Computed values

Within DFT-PBEsol, MoCo9 [P-6m2] (same cell size and shape as MoRh9) is found to have a density of states within about 0.2 eV of the Fermi energy of 1.239 states/eV per atom, a spin polarisation in the vicinity of the Fermi level of -60.20 % and a maximum local spin moment of 1.864 μB.

An atomically thin sheet of ZrPI was studied in PET-MAD-S 1.6 (machine-learned potential) (remark: without LO-TO splitting), where its highest-frequency Γ mode without LO–TO splitting equals 308 1/cm.

Within PW91, FeCoPdNi [Pmmm] is found to have a magnetic moment of 1.41 μB/atom. In the lab, Fe0.25Co0.25Ni0.25Pd0.25 (alloy, Fm-3m) shows a saturation moment per atom of 1.478 μB (magnetization isotherm at 50 K).

TaNbN [Cm] (+1.6% strain along the [100] axis, no transverse cell relaxation) was studied in DFT-PBE, where its density of states within about 0.2 eV of the Fermi energy equals 0.383 states/eV per atom, its energy relative to the unstrained structure equals 4.441 meV per atom and its uniaxial stress (tension positive) equals 6.760 GPa.

Ba3ZrHf2O9 [P4/mmm] was studied in DFT-PBEsol, where its lattice parameter a equals 4.165 angstrom, its c lattice constant equals 12.50 angstrom, its crystal density equals 7.692 g/cm^3 and its mean nearest-neighbour (NN) spacing equals 2.253 angstrom.

Ru2Co2Cu3Al7 [P4mm] was studied in PET-OMat-S (machine-learned potential), where its lowest zone-center optical phonon frequency (negative if imaginary) equals 60.42 1/cm.

BiTeCl [P63mc] was studied in r2SCAN+rVV10 (remark: without LO-TO splitting), where its highest-frequency Γ mode without LO–TO splitting equals 196 1/cm.

Within DFT-r2SCAN, AlF3 [Pm-3m] ((001) biaxial strain, ε = -1%) is found to have a me* of 0.57 m₀.